Computed values

Calculations on CaHfSiO<sub>5</sub> (space group No. 15) with r2SCAN yield a lattice constant a of 6.738 Å, a lattice constant b of 8.904 Å, a lattice constant c of 7.367 Å, a density of 5.352 g/cm³, a mean distance to the nearest neighbour of 1.799 Å and a β of the conventional cell of 113.5 °.
With r2SCAN, we obtain for IrPt4 (space group I4/m) a lattice constant a of 6.199 Å, a lattice constant c of 3.919 Å, a density of 21.45 g/cm³, a mean distance to the nearest neighbour of 2.755 Å, a shortest distance from Pt to its first shell of neighbours of 2.753 Å and a longest distance from Pt to its first shell of neighbours of 2.804 Å.
With r2SCAN, we obtain for RbLi2YCl6 (space group R-3, #148) a lattice constant a of 6.564 Å, a lattice constant c of 23.58 Å, a density of 2.270 g/cm³, a mean distance to the nearest neighbour of 2.629 Å, a shortest distance from Rb to its first shell of neighbours of 3.310 Å and a longest distance from Rb to its first shell of neighbours of 3.310 Å.
With r2SCAN, we obtain for cubic perovskite SrFeO<sub>3</sub> (space group No. 221) a lattice constant a of 3.829 Å, a density of 5.665 g/cm³, a mean distance to the nearest neighbour of 2.073 Å and a mean distance from Fe to its 6 nearest neighbours of 1.914 Å. Measurements on SrFeO3 (Pm-3m) find a = 3.869 Å (perovskite type) and a density of 5.488 g/cm³ (perovskite, from unit-cell volume).
Calculations on IrRhZnGa (space group No. 216) with r2SCAN yield a lattice constant a of 5.997 Å, a density of 13.25 g/cm³ and a mean distance to the nearest neighbour of 2.597 Å.
With PBEsol, we obtain for SnGe2Te3 (space group Cm) a lattice constant a of 7.390 Å, a lattice constant b of 12.81 Å, a lattice constant c of 4.282 Å, a density of 6.423 g/cm³, a mean distance to the nearest neighbour of 2.865 Å and a β of the conventional cell of 124.4 °.
With r2SCAN, we obtain for RuPtAgAl (space group F-43m) a lattice constant a of 6.187 Å, a density of 12.09 g/cm³ and a mean distance to the nearest neighbour of 2.679 Å.
With r2SCAN, we obtain for Co<sub>3</sub>Al<sub>2</sub>Ge<sub>2</sub> (space group No. 71) a lattice constant a of 3.862 Å, a lattice constant b of 3.992 Å, a lattice constant c of 11.51 Å, a density of 7.037 g/cm³, a mean distance to the nearest neighbour of 2.378 Å and a shortest distance from Al to its first shell of neighbours of 2.408 Å.
Calculations on Sc<sub>4</sub>Au<sub>3</sub>Al (space group No. 166) (external pressure of 3 GPa) with r2SCAN yield a lattice constant a of 4.730 Å, a lattice constant c of 23.45 Å, a density of 8.745 g/cm³, a mean distance to the nearest neighbour of 2.825 Å and a mean distance from the Al site to its 14 nearest neighbours of 3.058 Å.
Calculations on CaPdGa2Sn (space group Fmm2) with r2SCAN (remark: doubtful: the k-mesh, or the interpolation on it, may be too coarse) yield a lattice constant a of 5.940 Å and a lattice constant b of 5.980 Å.
Calculations on BaPdZn<sub>2</sub> (space group No. 166) (biaxial ε<sub>∥</sub> = +2.4%, (0001) plane) with r2SCAN yield a lattice constant a of 4.526 Å, a lattice constant c of 16.88 Å, a density of 6.233 g/cm³, a mean distance to the nearest neighbour of 2.796 Å, a shortest distance from Ba to its first shell of neighbours of 3.240 Å and a longest distance from Ba to its first shell of neighbours of 3.839 Å.
With r2SCAN, we obtain for WMoSn (space group No. 139) (biaxial ε<sub>∥</sub> = -0.5%, (001) plane) a lattice constant a of 3.180 Å, a lattice constant c of 22.03 Å, a density of 11.88 g/cm³, a mean distance to the nearest neighbour of 2.733 Å, a shortest distance from W to its first shell of neighbours of 2.672 Å and a longest distance from W to its first shell of neighbours of 3.256 Å.
With r2SCAN, we obtain for V<sub>3</sub>Mo (space group No. 225) a lattice constant a of 6.050 Å, a density of 7.460 g/cm³ and a mean distance to the nearest neighbour of 2.620 Å.
With r2SCAN+D3(BJ), we obtain for Sn<sub>2</sub>GeS<sub>3</sub>Se<sub>3</sub> (space group No. 156) a lattice constant a of 3.666 Å, a lattice constant c of 18.25 Å, a density of 5.027 g/cm³ and a mean distance to the nearest neighbour of 2.578 Å.
Calculations on half-Heusler MgPtSn with r2SCAN yield a lattice constant a of 6.297 Å, a density of 8.995 g/cm³ and a mean distance to the nearest neighbour of 2.727 Å.
Calculations on BaPtAu<sub>4</sub> (space group No. 65) (external pressure of 2 GPa) with r2SCAN yield a lattice constant a of 5.751 Å, a lattice constant b of 9.808 Å, a lattice constant c of 4.493 Å, a density of 14.68 g/cm³, a mean distance to the nearest neighbour of 2.851 Å and a shortest distance from Au to its first shell of neighbours of 2.736 Å.
Calculations on CaMgAg<sub>2</sub>Zn (space group No. 22) with r2SCAN yield a lattice constant a of 5.856 Å, a lattice constant b of 5.892 Å, a density of 5.334 g/cm³, a mean distance to the nearest neighbour of 2.821 Å and a mean distance from Ag to its 5 nearest neighbours of 2.720 Å.
Calculations on Pt<sub>2</sub>Pd<sub>2</sub>Zn (space group No. 12) with r2SCAN yield a lattice constant a of 4.751 Å, a lattice constant b of 13.78 Å, a lattice constant c of 2.777 Å, a density of 15.05 g/cm³, a mean distance to the nearest neighbour of 2.709 Å and a mean distance from Zn to its 12 nearest neighbours of 2.737 Å.
Calculations on K<sub>2</sub>S<sub>2</sub>O<sub>5</sub> (space group No. 11) (biaxial ε<sub>∥</sub> = -2.25%, (001) plane) with HSE06 yield a lattice constant a of 6.836 Å, a lattice constant b of 6.055 Å, a lattice constant c of 8.000 Å, a density of 2.262 g/cm³, a mean distance to the nearest neighbour of 1.755 Å and a shortest distance from K to its first shell of neighbours of 2.672 Å. Experimentally, K2S2O5 (P21/m) has a = 6.921, b = 6.16, c = 7.537 Å (single crystal, 298 K, single-crystal X-ray diffraction, on the paper's own axes). Experimentally, unstrained K2S2O5 (K0_1 type, P21/m) has a density of 2.34 g/cm³.
With r2SCAN, we obtain for Mg2Si (space group Fm-3m) (at 1.5 GPa) a lattice constant a of 6.277 Å, a density of 2.060 g/cm³, a mean distance to the nearest neighbour of 2.718 Å, a shortest distance from Si to its first shell of neighbours of 2.718 Å, a longest distance from Si to its first shell of neighbours of 2.718 Å and a change in volume of -2.391 %. As measured, Mg2Si (cubic, Fm-3m) at ambient pressure has a density of 1.94 g/cm³ (298 K). As measured, Mg2Si (fluorite, Fm-3m) at ambient pressure has a = 6.39 Å (X-ray powder diffraction).
With r2SCAN, we obtain for BaSi<sub>6</sub>N<sub>8</sub>O (space group No. 44) (external pressure of 9 GPa) a lattice constant a of 7.964 Å, a lattice constant b of 9.608 Å, a lattice constant c of 4.761 Å, a density of 3.955 g/cm³, a mean distance to the nearest neighbour of 1.733 Å and a shortest distance from Ba to its first shell of neighbours of 2.778 Å. When BaSi6N8O (Imm2) is measured, a = 8.063, b = 9.665, c = 4.831 Å (X-ray diffraction, on the paper's own axes).
With PBEsol, we obtain for GaAl<sub>2</sub>P<sub>3</sub> (space group No. 156) (uniaxially strained by +1% along [0001]) a lattice constant a of 3.854 Å, a lattice constant c of 9.550 Å, a density of 2.929 g/cm³, a mean distance to the nearest neighbour of 2.366 Å, a shortest distance from Ga to its first shell of neighbours of 2.365 Å and a longest distance from Ga to its first shell of neighbours of 2.371 Å.
Calculations on KCoO2 (space group P4/nmm) with HSE06 (remark: not the ground state) yield a lattice constant a of 3.806 Å, a lattice constant c of 8.004 Å, a density of 3.725 g/cm³ and a mean distance to the nearest neighbour of 2.047 Å. Measurements on it find a = 3.81, c = 7.91 Å (tetragonal, powder diffraction) and a density of 3.65 g/cm³ (tetragonal, powder, directly measured, not X-ray density).
With r2SCAN+D3(BJ), we obtain for Zr2SSeTe2 (space group No. 156) a lattice constant a of 3.854 Å, a lattice constant c of 12.83 Å, a density of 5.519 g/cm³, a mean distance to the nearest neighbour of 2.717 Å, a shortest distance from Te to its first shell of neighbours of 2.906 Å and a longest distance from Te to its first shell of neighbours of 2.916 Å.
With r2SCAN, we obtain for MgRuGa (space group Pmmm) a lattice constant a of 2.953 Å, a lattice constant b of 4.022 Å, a lattice constant c of 4.559 Å, a density of 5.984 g/cm³ and a mean distance to the nearest neighbour of 2.568 Å.
With r2SCAN, we obtain for BeO (space group P42/mnm) (at 5 GPa) a lattice constant a of 4.572 Å, a lattice constant c of 2.670 Å, a density of 2.976 g/cm³, a mean distance to the nearest neighbour of 1.602 Å, a shortest distance from Be to its first shell of neighbours of 1.602 Å and a longest distance from Be to its first shell of neighbours of 1.661 Å. In the lab, BeO (rutile, P42/mnm) at ambient pressure shows a density of 2.69 g/cm³ (high-temperature form, above about 2050 C). In the lab, BeO (β, P42/mnm) at ambient pressure shows a = 4.75, c = 2.74 Å (high-temperature phase, prepared at 2100 C, X-ray diffraction).
With HSE06, we obtain for Cd<sub>2</sub>HfO<sub>4</sub> (space group No. 12) (remark: doubtful: two programs disagree under PBEsol) a lattice constant a of 11.39 Å.
Calculations on CuHg<sub>2</sub>AlSe<sub>4</sub> (space group No. 121) with r2SCAN yield a lattice constant a of 5.828 Å, a lattice constant c of 11.92 Å, a density of 6.623 g/cm³ and a mean distance to the nearest neighbour of 2.483 Å.
With r2SCAN+D3(BJ), we obtain for PoCl (space group No. 12) a lattice constant a of 13.71 Å, a lattice constant b of 4.249 Å, a lattice constant c of 10.36 Å, a density of 6.561 g/cm³, a mean distance to the nearest neighbour of 2.746 Å and a β of the conventional cell of 124.9 °.
With r2SCAN, we obtain for Y<sub>2</sub>HfTi<sub>3</sub>Ir<sub>4</sub> (space group No. 21) a lattice constant a of 6.057 Å, a lattice constant b of 10.78 Å, a lattice constant c of 6.068 Å, a density of 10.63 g/cm³, a mean distance to the nearest neighbour of 2.683 Å and a shortest distance from Hf to its first shell of neighbours of 2.614 Å.
With r2SCAN, we obtain for BaRuAs (space group No. 129) (biaxial ε<sub>∥</sub> = +2%, (001) plane) a lattice constant a of 4.283 Å, a lattice constant c of 9.793 Å, a density of 5.793 g/cm³, a mean distance to the nearest neighbour of 2.773 Å, a shortest distance from Ru to its first shell of neighbours of 2.459 Å and a longest distance from Ru to its first shell of neighbours of 2.459 Å.
With r2SCAN, we obtain for Ba<sub>6</sub>InGaO<sub>10</sub> (space group No. 121) (biaxial ε<sub>∥</sub> = -1.5%, (001) plane) a lattice constant a of 7.135 Å, a lattice constant c of 12.33 Å, a density of 6.182 g/cm³, a mean distance to the nearest neighbour of 2.263 Å, a shortest distance from In to its first shell of neighbours of 2.026 Å and a longest distance from In to its first shell of neighbours of 2.026 Å.